Simulation summary

* ordered K0.6Na0.4Cl [Immm], ε = +1% along [010], all other strain components zero: PET-MAD-S 1.6 (machine-learned potential) E_strain 0.410 meV atom⁻¹, σ (uniaxial, tension positive) 0.461 GPa
* AlGaO3 [R32], +1.5% isotropic strain within the (0001) plane: PBEsol (remark: without LO-TO splitting) ω_max(Γ) 679 cm⁻¹
* MoSe2, freestanding sheet, uniaxial ε = +1% along the shortest lattice translation: HSE03 calculated lowest direct bandgap 1.698 eV
* H2SiMoO6 [R-3]: PBE m_h* (harmonic average over directions) 0.902 m0
* ordered Sn0.5Ge0.5 [Imm2], +1% biaxial strain in (001), no Poisson relaxation: PET-OMAD-S (machine-learned potential) E_strain 1.922 meV atom⁻¹, average in-plane stress (tensile positive) 1.045 GPa
* TiO2 [I-42d], on the lattice of SnO2: rVV10 (remark: doubtful: it relaxed to a cell whose proportions differ from the given one's by over 8%) calculated lowest direct bandgap 3.405 eV [experiment: unstrained TiO2 (anatase, I41/amd): smallest direct gap = 3.5 eV]
* SnZrSr2O6 [Fm-3m]: HSE06@PBE calculated E_gap 5.96 eV
* ZnCa2N2 [I4/mmm], +2.4% biaxial strain in (001), no Poisson relaxation: HSE06@PBE calculated lowest direct bandgap 2.035 eV [experiment: unstrained ZnCa2N2 (crystalline ZnCa2N2, I4/mmm): smallest direct gap = 1.9 eV (powder)]
* Au2P3 [C2/m]: PBEsol shortest bond length from Au to its first coordination sphere 2.342 Å, d_max from Au to its first coordination shell 2.346 Å
* TaZrSi2 [P21/m], ε = -2.4% along [001], all other strain components zero: PET-OMAD-S (machine-learned potential) E_strain 7.935 meV atom⁻¹, σ (uniaxial, tension positive) -6.515 GPa
* PtNi3Si4 [Pm]: r2SCAN mean density of states in a window of roughly ±0.2 eV centred on E_F 0.279 states/eV per atom
* HgCd3S3Se [Pm], +3% uniaxial strain parallel to [001]: PBEsol E_strain 3.273 meV atom⁻¹, σ (uniaxial, tension positive) 1.471 GPa